* Co2NiPtGe2Si2 (space group P4mm), 2 + 2 superlattice: PET-OMat-S (machine-learned potential) formation energy -0.29 eV/atom
* La2PbSn5 (space group Pmmm): DFT-PBEsol formation energy -0.62 eV/atom
* Zr2Ta2C2PN (space group P4/mmm), 3 + 3 superlattice: MACE-MPA-0 (machine-learned potential) volume 12.9 Å³/atom
* ordered Mg0.5Cd0.5Cl2 (space group C2/m): PBE+D3(BJ) volume 23.5 Å³/atom
* Th2SiGeTe2 (space group P4/nmm), 2 + 2 superlattice: DFT-PBEsol volume 26.0 Å³/atom
* YScIn (space group P3m1), 2 + 2 superlattice: SevenNet-0 (machine-learned potential) shear modulus (Hill average) 8.96 GPa, Young's modulus (Hill average) 25.51 GPa, highest zone-centre vibration of the computed cell 147.9 cm⁻¹, Poisson's ratio (Hill average) 0.423, longitudinal speed of sound in a polycrystal 3.571 km/s, transverse speed of sound in a polycrystal 1.301 km/s
* Li2TaNbO6 (space group R3), 1 + 1 superlattice: HSE06@PBE calculated band gap 5.46 eV
* PbGeSn2S2Se2 (space group P4/mmm), 1 + 1 superlattice: PET-OMat-S (machine-learned potential) elastic constant C44 13.40 GPa, Poisson's ratio (Hill average) 0.295, longitudinal speed of sound in a polycrystal 3.808 km/s, transverse speed of sound in a polycrystal 2.053 km/s, elastic Debye temperature 230.7 K
* NbS2 (niobium disulfide), freestanding sheet: r2SCAN+rVV10 formation energy -1.20 eV/atom
* SiSSe, freestanding sheet, two layers, parallel, Se over Se: r2SCAN+D3(BJ) calculated band gap 0.79 eV
* PdIr (space group P-6m2), 3 + 3 superlattice: DFT-PBE density 16.60 g/cm³, mean distance to the nearest neighbour 2.732 Å, lattice constant a 2.765 Å, lattice constant c 13.54 Å, mean distance from Ir to its 12 nearest neighbours 2.744 Å, mean distance from Pd to its 12 nearest neighbours 2.785 Å
* MgCuO2 (space group P-6m2): SevenNet-0 (machine-learned potential) volume 11.3 Å³/atom
* TiNiCo2Si2 (space group Pmc21), 1 + 1 superlattice: WC calculated band gap 0.00 eV
* MoO3 (molybdenum trioxide) (space group P4/nmm): DFT (LDA) volume 13.6 Å³/atom [experiment: MoO3 (Pnma): volume 12.69 Å³/atom (diffraction)]
* ordered In0.5Ga0.5S, freestanding sheet: PBE+rVV10L (remark: doubtful: it includes the strain energy of another functional's geometry) formation energy -0.55 eV/atom
* InGaSeTe, sheet: HSE06@PBE (remark: doubtful) ionization potential 5.78 eV